DFT results

HSE gives monoclinic NbAu2CuTeSe3 (Cm) a calculated band gap Eg of 1.6 eV.
DD-RSH-CAM with spin-orbit coupling predicts that NaZnAsS4 (I-4) has a calculated band gap Eg of 4.2 eV.
HSE predicts that tetragonal InFeCu2Se4 (P-4m2) has a calculated band gap Eg of 1.4 eV.
HSE predicts that monoclinic Co2MgO4 (P2/m) has a calculated band gap Eg of 3.2 eV.
r2SCAN+U predicts that FeV2O6 (P21/c) has a calculated band gap Eg of 1.1 eV.
r2SCAN+rVV10 gives cubic NbNS (P213) a calculated band gap Eg of 1.5 eV.
r²SCAN gives orthorhombic Mo3W2Mg3N10 (Cmcm) a calculated band gap Eg of 0.0 eV.
GGA-PBEsol gives tetragonal TaHfGe2As2 (P4mm) a calculated band gap Eg of 0.0 eV.
HSE predicts that orthorhombic WRb2O2F4 (Ama2) has a calculated band gap Eg of 5.8 eV.
r2SCAN+rVV10 gives monoclinic HgTe6 (C2) a calculated band gap Eg of 0.8 eV.
HSE gives tetragonal In5CuTe8 (I-4m2) a calculated band gap Eg of 0.9 eV. Experiment gives In5CuTe8 (alloy, I-42m) a band gap of 0.94 eV (UV-vis absorption).
HSE predicts that Cu6Mn2S5 (Cc) has a calculated band gap Eg of 1.9 eV.